Simulation summary

Formula, Space group, Case, observed, Functional, Average volume per atom [Å³/atom]
monoclinic CuSn2, C2/c, -, -, HSE12, 22.1
rhombohedral GaV2C, R3m, -, -, HSE, 11.6
tetragonal Hf5CN4, I4/m, at 6 GPa, -, HSE, 11.5
cubic BeTe, F-43m, -, -, PET-OMat-S (machine-learned potential), 22.7
hexagonal Ti3C2Si, P63/mmc, -, volume = 12.06 Å³/atom (diffraction), r2SCAN+SOC, 12.0
hexagonal ZnMgSSe, P63mc, at 1 GPa, -, GGA-PBEsol, 22.2
monoclinic ScInCu2O4, C2/m, -, -, PBEsol+U, 13.2
orthorhombic Al3YN4, Pmm2, -, -, r²SCAN, 12.0